DFT (PBEsol) run on 4H-silicon carbide (space group P63mc, No. 186), P63mc starting geometry (form 1) (remark: doubtful: it includes the strain energy of another functional's geometry) finished: energy relative to the P-6m2 structure = -562.6 meV/atom
HSE06@PBE run on trigonal ordered Ga0.75Al0.25N (space group P3m1, No. 156), biaxially strained by +3% in the (0001) plane finished: computed smallest direct gap = 3.208 eV [experiment: Ga0.75Al0.25N (alloy, P63mc): band gap = 3.95 eV (film, 106 nm, 300 K, spectroscopic ellipsometry)]
hybrid DFT (HSE06) run on TiGeO4 (space group Cmmm) finished: computed smallest direct gap = 2.843 eV
DFT (PBEsol) run on cubic Zr4Co7Ge6 (space group Im-3m, No. 229), biaxially strained by +0.8% in the (001) plane finished: volume = 14.0 Å³/atom
HSE06@PBE run on tetragonal Ba2AlTaO6 (barium aluminum tantalate) (space group P4/mmm, No. 123), fixed Sr2AlTaO6 cell finished: computed band gap = 2.68 eV
SevenNet-l3i5 (machine-learned potential) run on trigonal SnSi2Ge3 (space group P3m1, No. 156), under uniaxial strain of -2% in the [0001] direction finished: volume = 24.0 Å³/atom
SevenNet-l3i5 (machine-learned potential) run on ScVSi2S2 (space group P4mm) finished: elastic constant C44 = 39.27 GPa, Poisson's ratio (Hill average) = 0.303, longitudinal speed of sound in a polycrystal = 6.378 km/s, transverse speed of sound in a polycrystal = 3.393 km/s, elastic Debye temperature = 446.5 K
PET-OMat-S (machine-learned potential) run on Zr3Mn (space group P4/mmm) finished: formation energy = -0.02 eV/atom
DFT (PBEsol) run on tetragonal Mn2CoAu (space group P4/mmm, No. 123), +3.6% shear deformation between [110] and [001] (remark: not the ground state) finished: mean distance to the nearest neighbour = 2.513 Å, shortest distance from Co to its first shell of neighbours = 2.458 Å, longest distance from Co to its first shell of neighbours = 2.542 Å
DFT (PBE) run on monoclinic LiNbO3 (lithium niobate) (space group C2/m, No. 12), biaxially strained by -1% in the (001) plane finished: volume = 12.3 Å³/atom [experiment: unstrained LiNbO3 (R3c): volume = 10.61 Å³/atom (293 K, diffraction)]
revTPSS run on Sc3Ga3WO12 (space group R3) finished: volume = 11.0 Å³/atom
DFT (PBE) run on orthorhombic TmFeGe (space group Pmc21, No. 26) finished: lattice constant a = 3.872 Å, lattice constant b = 7.988 Å, lattice constant c = 6.936 Å